Computed values

## cubic Y₂O₃ (Ia3̄, cubic)
HSE06 results
unit-cell edge length a: 10.585 Å
experiment: a = 10.62 Å (D5_3 (bixbyite type), diffraction)

## tetragonal Hf3 Si2 (P4/mbm, tetragonal)
optB88-vdW results
unit-cell edge length a: 7.020 Å
lattice parameter c: 3.666 Å
experiment: a = 6.988, c = 3.675 Å (X-ray diffraction)

## Ir3Ge7-type Mo₃Sb₇
PBE+U results
unit-cell edge length a: 10.079 Å
experiment: a = 9.569 Å (cubic Ir3Ge7-type, 300 K, powder X-ray diffraction)

## hexagonal Hf5 Sn3 (P6₃/mcm, hexagonal)
vdW-DF2 results
unit-cell edge length a: 8.604 Å
lattice parameter c: 5.843 Å
experiment: a = 8.36, c = 5.71 Å (D8_8)